Q: What does DFT-PBE give for Al2NiCu (Fm-3m) (remark: without LO-TO splitting)?
A: The highest zone-center phonon is 302 cm⁻¹.

Task: estimate the DFT (LDA) result for indium monotelluride (P6_3/mmc, No. 194) (lattice parameters set to InSe values) (remark: doubtful: the gap is so narrow that the bands may be crossed or inverted).
Answer: computed smallest direct gap 1.064 eV
As measured, unstrained InTe (tetragonal TlSe-type, I4/mcm) has a band gap of 0.4 eV (77 K, scanning tunnelling spectroscopy).